PBEsol run on Si3P4 (space group P31c) finished: θD^el = 453.6 K
r²SCAN run on AsTe (space group Fm-3m) finished: calculated band gap Eg = 0.0 eV
SevenNet-l3i5 (machine-learned potential) run on Nb2CB (space group R-3m) finished: elastic stiffness c44 = 240.8 GPa, Voigt-Reuss-Hill Poisson ratio ν_VRH = 0.269, longitudinal sound velocity vl (polycrystalline) = 8.293 km/s, polycrystalline transverse sound velocity = 4.662 km/s, θD^el = 675.9 K
mBJ run on CdZnS2 (space group P3m1), biaxially strained by +1% in the (0001) plane finished: electron band mass = 0.27 m_e
PBE+D3(BJ) run on TiPt3S6Se2 (space group P3m1), biaxially strained by -2.4% in the (0001) plane finished: length of lattice vector a = 3.494 angstrom, c = 20.84 angstrom, volumetric mass density = 7.412 g/cm^3, average nearest-neighbour interatomic distance = 2.412 angstrom, shortest Se–X distance (X in the first shell) = 2.470 angstrom, distance from Se to its farthest first-shell neighbor = 2.473 angstrom
HSE06 run on AgAlO2 (space group I4mm), at 8 GPa finished: calculated band gap Eg = 0.0 eV [experiment: AgAlO2 (Pna21) at ambient pressure: band gap 2.95 eV (powder)]
r2SCAN+rVV10 run on Na2MnF4 (space group I4/mmm) (remark: doubtful) finished: hole conductivity effective mass (directional harmonic mean) = 6.692 m_e
r²SCAN run on α-Sn (space group Fd-3m) finished: bulk modulus B0 = 43 GPa [experiment: bulk modulus 42.6 GPa (α (diamond cubic))]
PBEsol run on KBiO2 (space group R-3m), at 7.5 GPa finished: electron band mass = 0.32 m_e
r²SCAN run on GaN (space group R-3m) finished: calculated band gap Eg = 1.1 eV [experiment: GaN (wurtzite, P63mc): band gap 3.4 eV (optical)]
PET-OMat-S (machine-learned potential) run on Ti2MoPt (space group Fm-3m) finished: ΔEf = -0.6 eV per atom
PBEsol run on LaAlP2 (space group P3m1) finished: hole conductivity effective mass (directional harmonic mean) = 0.471 m_e